crystal & space group & system & functional & remark & result & experimental value \\
\hline
zinc-blende SiGe & F-43m & neutral Vac$_{\mathrm{Ge}}$ center, 32-atom supercell & r²SCAN+rVV10 & doubtful: the moment doesn't fit the electron count, so bands are partly filled on this k-mesh & total spin magnetic moment of the cell 0.667 Bohr magnetons; largest single-site spin moment (m$_{max}$) 0.049 Bohr magnetons & - \\
InGaSSe & R3m & Pb substituting for In, 1 in 7 & LDA & doubtful: it includes the strain energy of another functional's geometry & substitutional energy 1.48 eV & - \\
B1 Ga1 P2 & P3m1 & Ge$_{\mathrm{Ga}}$ center, substituted fraction x = 1/9 & PET-OMat-S (machine-learned potential) & - & substitutional energy 0.60 eV & - \\
Cu2 Ga1 In1 O4(10-10) surface & P-3m1 & 8.2 Å slab & rSCAN & doubtful: it includes the strain energy of another functional's geometry & surface formation energy 0.78 J/m^2 & - \\
Cd3 Te5 Zn2 & Imm2 & - & r²SCAN & - & unit-cell edge length a 4.496 angstrom; b lattice parameter 22.66 angstrom; c 6.363 angstrom; calculated density 5.666 g cm⁻³; mean NN distance 2.717 angstrom; average distance from Cd to its 4 nearest neighbors 2.826 angstrom & - \\
2H-WSSe & P6$_3$mc & freestanding sheet, 1L & r²SCAN+D3(BJ) & doubtful & E$_{vac}$ − E$_{CBM}$ 3.43 eV & - \\
C16 Zr$_2$Ni(101) surface & - & 8.2 Å slab & GGA-PBE & - & mean NN distance 2.621 angstrom; slab thickness between the outermost nuclei 6.637 angstrom; min. internuclear distance 2.546 angstrom & - \\
Cu2Sb-type manganese aluminum germanide & - & neutral Al$_{\mathrm{Mn}}$ center, 24-atom supercell & revTPSS & - & electronic DOS in a window of about ±0.4 eV centered on the Fermi energy 0.428 states/eV per atom; DOS spin polarization near E$_F$ -22.59 %; total spin magnetic moment of the cell 11.88 Bohr magnetons; largest single-site spin moment (m$_{max}$) 2.152 Bohr magnetons & - \\
spinel cadmium indium oxide & Fd-3m & Ti$_{\mathrm{In}}$ center, substituted fraction x = 1/8 & GGA-PBE & - & substitutional energy -3.41 eV & - \\
1T'-molybdenum(IV) telluride & - & Se$_{\mathrm{Te}}$ center (site 3 of 4), substituted fraction x = 1/16 & LDA & doubtful: it includes the strain energy of another functional's geometry & substitutional energy -0.60 eV & - \\
wurtzite cuprous chloride(10-10) surface & P6$_3$mc & 13.2 Å slab & HSEsol & - & VBM depth below vacuum 6.69 eV & - \\
KNaGe7 & P3m1 & (11-20) surface, 6.3 Å film & GGA-PBE & - & mean NN distance 2.676 angstrom; slab thickness between the outermost nuclei 6.634 angstrom; min. internuclear distance 2.528 angstrom & - \\
Pt1 Sn1 Te4 & - & (110) surface slab, film thickness ~11 Å, {100}-oriented with respect to the parent cubic axes & HSE06 & doubtful: this k-mesh is coarse for a metal & VBM depth below vacuum 5.12 eV & - \\
c-boron monophosphide(110) surface & - & 19.2 Å slab & HSE06 & - & calculated band-gap energy 1.12 eV & bulk BP (adamantine, F-43m): band gap 2.0 eV (300 K) \\
ZrTiSi2 & Pmn21 & (100) surface, 9.2 Å film & r²SCAN+SOC & doubtful: it includes the strain energy of another functional's geometry & surface formation energy 1.91 J/m^2 & - \\
Nb1 S4 W1 & P-6m2 & neutral Vac$_{\mathrm{S}}$ center (next to 3 Nb), 24-atom supercell & vdW-DF-C09 & - & electronic DOS in a window of about ±0.4 eV centered on the Fermi energy 0.280 states/eV per atom & - \\
AlTaO4 & I41md & (110) surface, 9.2 Å film & r²SCAN & - & surface formation energy 1.32 J/m^2 & - \\
Al1 Cu1(11-20) surface & R-3m & 5.5 Å slab & PET-OMat-S (machine-learned potential) & - & surface formation energy 1.22 J/m^2 & - \\
zirconium nitride fluoride (ZrNF) & P2$_1$/c & (001) slab, 7.9 Å slab & HSE06@PBE & - & calculated E$_g$^dir 2.393 eV & - \\
Hf1 S1 Se1 & P3m1 & freestanding sheet, 1L & PBE+D3(BJ) & - & VBM depth below vacuum 5.70 eV & - \\
N2 Nb1 Ta1 & P-6m2 & O$_{\mathrm{N}}$ center, substituted fraction x = 1/18 & GGA-PBEsol & - & unit-cell edge length a 2.950 angstrom; c 5.559 angstrom; avg. dopant–NN distance (6 neighbors) 2.234 angstrom; ΔV$_{atom}$/V$_{atom}$ 0.259 % & - \\
germanium(II) fluoride (GeF$_2$) & P4$_1$2$_1$2 & - & SevenNet-0 (machine-learned potential) & - & mean atomic volume 17.2 Å³/atom & GeF2 (P212121): volume 16.73 Å³/atom (diffraction) \\
Ag1 Li1 Mg2(110) surface & Fm-3m & 11.8 Å slab & r²SCAN+rVV10 & - & electronic DOS in a window of about ±0.2 eV centered on the Fermi energy 0.455 states/eV per atom & - \\
B2 MgY & Pm-3m & - & GGA-PBEsol & - & electronic DOS in a window of about ±0.2 eV centered on the Fermi energy 1.260 states/eV per atom; mean Fermi velocity ⟨v$_F$⟩ 3.014 10⁵ m/s & - \\
rh-indium sesquioxide(0001) surface & - & 9.8 Å slab & HSE06@PBE & - & calculated band-gap energy 2.64 eV & bulk In2O3 (corundum (α), R-3c): optical gap 3.7 eV \\
Cd2 S4 Se1 Zn3 & R3m & - & Stillinger-Weber (force field) & without LO-TO splitting & ω$_{max}$(Γ) 449 1/cm & - \\
Ti2 Zr1 & P-6m2 & - & GGA-PBEsol & - & mean atomic volume 18.2 Å³/atom & - \\
Al1 N2 Nb1 & P-3m1 & neutral Nb$_{\mathrm{Al}}$ center, +2.4% biaxial strain in the (0001) plane of the ordered structure, 36-atom supercell & PW91 & - & electronic DOS in a window of about ±0.4 eV centered on the Fermi energy 0.337 states/eV per atom & - \\
scandium orthotantalate (ScTaO$_4$) & P-1 & - & revTPSS & doubtful: it includes the strain energy of another functional's geometry & E$_f$ -3.16 eV atom⁻¹ & - \\
Ga4 Li1 Y1(11-20) surface & P-6m2 & 4.4 Å slab & GGA-PBE & - & electronic DOS in a window of about ±0.2 eV centered on the Fermi energy 0.694 states/eV per atom & - \\
MoAsF & R3m & - & PBE+D3(BJ) & - & compression modulus 56 GPa & - \\
B20 cobalt monosilicide(001) surface & P2$_1$3 & 4.4 Å slab & GGA-PBEsol & - & mean NN distance 2.269 angstrom; slab thickness between the outermost nuclei 2.834 angstrom; min. internuclear distance 2.256 angstrom & - \\